At the PBEsol level, Cd3Hg3SSe5 (P3m1) shows a K0 of 53 GPa. In the lab, TaC (Fm-3m) shows a bulk modulus of 330 GPa (298 K, isothermal). At the PET-OMat-S (machine-learned potential) level, WC-type TaC (P-6m2) shows a K0 of 274 GPa. In experiments on InSe (3-layer polytype, R3m), the bulk modulus is 35 GPa (ultrasonic measurement). According to PBE+D3(BJ), InSe (P63/mmc) has a K0 of 54 GPa. According to SevenNet-l3i5 (machine-learned potential), ordered Si0.5Sn0.5 (P63/mmc) has a K0 of 50 GPa. At the r2SCAN level, Nb3AlC2 (P63/mmc) shows a K0 of 211 GPa. According to PBE, Cd4PTe2Br (Pmm2) has a K0 of 26 GPa. According to PBEsol, orthorhombic CaCl2 (Pnnm) (remark: doubtful: the cell is unstable against strain in DFT) has a K0 of 22 GPa. At the SevenNet-0 (machine-learned potential) level, TiSnGe2O8 (Cmmm) shows a K0 of 190 GPa.